First-principles data

- RuCoNiGe6 [P3m1]: SevenNet-0 (machine-learned potential) elastic constant C44 5.93 GPa
- Nb [Im-3m]: DFT (PBEsol) elastic constant C44 20.50 GPa, Poisson's ratio (Hill average) 0.414, longitudinal speed of sound in a polycrystal 5.076 km/s [experiment: C44 = 28.7 GPa (single crystal, 300 K), Poisson's ratio = 0.38 (annealed), longitudinal speed of sound = 4.92 km/s (polycrystal, 293 K)]
- MgCoO2 [P3m1], on the lattice of MgMnO2: DFT (PBE) elastic constant C44 37.17 GPa, largest spin moment on one atom 2.541 μB
- YSc2GaN4 [I4/mmm]: PET-OMAD-S (machine-learned potential) elastic constant C44 117.8 GPa, Poisson's ratio (Hill average) 0.237, longitudinal speed of sound in a polycrystal 7.986 km/s, transverse speed of sound in a polycrystal 4.689 km/s, elastic Debye temperature 682.5 K
- CsCl-type HfPt: DFT (PBEsol) elastic constant C44 50.70 GPa, Poisson's ratio (Hill average) 0.421, longitudinal speed of sound in a polycrystal 3.725 km/s, transverse speed of sound in a polycrystal 1.377 km/s, elastic Debye temperature 178.4 K
- ThPt2Ge2 [P4/nmm]: PET-OMat-S (machine-learned potential) elastic constant C44 21.46 GPa, Poisson's ratio (Hill average) 0.422, longitudinal speed of sound in a polycrystal 3.644 km/s, transverse speed of sound in a polycrystal 1.336 km/s, elastic Debye temperature 168.2 K
- SnSi5 [P3m1], on the lattice of GeSi5: GFN1-xTB (tight binding) elastic constant C44 25.41 GPa
- L12 NbRh3: DFT (PBE) elastic constant C44 180.7 GPa
- Hg3ZnSeTe3 [R3m]: Stillinger-Weber (force field) elastic constant C44 15.70 GPa, Poisson's ratio (Hill average) 0.339, longitudinal speed of sound in a polycrystal 3.072 km/s, transverse speed of sound in a polycrystal 1.518 km/s, elastic Debye temperature 161.7 K
- platinum dialuminide [I4/mmm], on the lattice of CoAl2: DFT (PBEsol) elastic constant C44 140.4 GPa
- In2TeSe [R3m]: PBE+D3(BJ) elastic constant C44 10.72 GPa, Poisson's ratio (Hill average) 0.275
- Pb2ZrHfO6 [P4/mmm]: MACE-MPA-0 (machine-learned potential) elastic constant C44 65.86 GPa, Poisson's ratio (Hill average) 0.293, longitudinal speed of sound in a polycrystal 5.548 km/s, transverse speed of sound in a polycrystal 3.004 km/s, elastic Debye temperature 408.1 K
- LiRhSc2 [Fm-3m]: DFT (PBEsol) elastic constant C44 28.62 GPa, Poisson's ratio (Hill average) 0.340, longitudinal speed of sound in a polycrystal 5.309 km/s, transverse speed of sound in a polycrystal 2.613 km/s, elastic Debye temperature 339.4 K
- InGaPAs [P3m1]: DFT (PBE) (remark: doubtful) elastic constant C44 25.89 GPa, Poisson's ratio (Hill average) 0.289, Vickers hardness (empirical estimate) 4.273 GPa, longitudinal speed of sound in a polycrystal 4.460 km/s, transverse speed of sound in a polycrystal 2.429 km/s, elastic Debye temperature 275.4 K
- antiperovskite tetracobalt nitride: DFT (r2SCAN) elastic constant C44 39.62 GPa, largest spin moment on one atom 2.085 μB, Poisson's ratio (Hill average) 0.363, longitudinal speed of sound in a polycrystal 6.306 km/s, transverse speed of sound in a polycrystal 2.923 km/s, elastic Debye temperature 452.0 K [experiment: Co4N (Pm-3m): ordered moment = 1.48 μB (film, for Co, 300 K, XMCD)]
- MgSnN2 [P3m1]: PET-OMat-S (machine-learned potential) elastic constant C44 50.06 GPa
- B2 CoAl [Pm-3m]: RPBE elastic constant C44 138.6 GPa, Poisson's ratio (Hill average) 0.240, longitudinal speed of sound in a polycrystal 7.136 km/s, transverse speed of sound in a polycrystal 4.173 km/s, elastic Debye temperature 604.1 K [experiment: Debye temperature = 630 K (calorimetric, adiabatic low-temperature calorimetry)]
- Hf4S7Se [R3m]: PET-OMAD-S (machine-learned potential) elastic constant C44 26.50 GPa, Poisson's ratio (Hill average) 0.234, longitudinal speed of sound in a polycrystal 3.630 km/s, transverse speed of sound in a polycrystal 2.138 km/s, elastic Debye temperature 250.3 K
- Cs4BiTaH12 [P-3m1]: PET-MAD-S 1.6+D3(BJ) (machine-learned potential) elastic constant C44 12.75 GPa
- Ru3Fe3S8 [R-3m]: MACE-MPA-0 (machine-learned potential) elastic constant C44 52.91 GPa
- Sc5Y2N7 [R-3m]: PET-OMat-S (machine-learned potential) elastic constant C44 134.9 GPa, Poisson's ratio (Hill average) 0.197, longitudinal speed of sound in a polycrystal 8.711 km/s, transverse speed of sound in a polycrystal 5.351 km/s, elastic Debye temperature 759.1 K
- Ga3PAsSb [P3m1]: DFT (PBEsol) elastic constant C44 34.81 GPa
- Cd7Pb [P4/mmm]: PET-OMat-S (machine-learned potential) elastic constant C44 3.19 GPa, Poisson's ratio (Hill average) 0.450, longitudinal speed of sound in a polycrystal 2.200 km/s, transverse speed of sound in a polycrystal 0.662 km/s, elastic Debye temperature 77.52 K
- Ru [Fm-3m]: DFT (r2SCAN) elastic constant C44 259.0 GPa, Poisson's ratio (Hill average) 0.255, longitudinal speed of sound in a polycrystal 6.920 km/s, transverse speed of sound in a polycrystal 3.969 km/s, elastic Debye temperature 550.5 K [experiment: Ru (P63/mmc): transverse speed of sound = 3.93 km/s (single crystal, 295 K); Ru (hcp, P63/mmc): Poisson's ratio = 0.251, longitudinal speed of sound = 6530 m/s (293 K); Ru (hexagonal, P63/mmc): Debye temperature = 600 K]
- In3AlN4 [R3m]: GFN1-xTB (tight binding) elastic constant C44 29.38 GPa, Poisson's ratio (Hill average) 0.322, Vickers hardness (empirical estimate) 4.881 GPa, longitudinal speed of sound in a polycrystal 4.724 km/s, transverse speed of sound in a polycrystal 2.421 km/s, elastic Debye temperature 319.8 K
- ZrMoCN [P3m1]: PET-MAD-S 1.6 (machine-learned potential) elastic constant C44 173.9 GPa, Poisson's ratio (Hill average) 0.222, longitudinal speed of sound in a polycrystal 7.855 km/s, transverse speed of sound in a polycrystal 4.697 km/s, elastic Debye temperature 681.0 K
- InScN2 [R3m]: PET-OMat-S (machine-learned potential) elastic constant C44 37.01 GPa, Poisson's ratio (Hill average) 0.333, longitudinal speed of sound in a polycrystal 6.129 km/s, transverse speed of sound in a polycrystal 3.064 km/s, elastic Debye temperature 411.7 K
- PtNi2CoAl2 [P4mm]: PET-OMat-S (machine-learned potential) elastic constant C44 124.5 GPa, Poisson's ratio (Hill average) 0.362, longitudinal speed of sound in a polycrystal 5.039 km/s, transverse speed of sound in a polycrystal 2.344 km/s, elastic Debye temperature 339.6 K
- LaEuRu4Al6 [P6/mmm]: MACE-MPA-0 (machine-learned potential) elastic constant C44 69.48 GPa
- LiBiSn2O6 [P4/mmm]: SevenNet-0+D3(BJ) (machine-learned potential) elastic constant C44 60.76 GPa, Poisson's ratio (Hill average) 0.295, longitudinal speed of sound in a polycrystal 6.138 km/s, transverse speed of sound in a polycrystal 3.308 km/s, elastic Debye temperature 464.7 K
- TiNb6N7 [R-3m]: PET-OMat-S (machine-learned potential) elastic constant C44 151.8 GPa, Poisson's ratio (Hill average) 0.365, longitudinal speed of sound in a polycrystal 7.052 km/s, transverse speed of sound in a polycrystal 3.255 km/s, elastic Debye temperature 493.3 K
- magnesium germanium arsenide [I-42d], on the lattice of MgSiAs2: MACE-MPA-0 (machine-learned potential) elastic constant C44 30.15 GPa, Poisson's ratio (Hill average) 0.385, longitudinal speed of sound in a polycrystal 4.682 km/s, transverse speed of sound in a polycrystal 2.022 km/s, elastic Debye temperature 235.6 K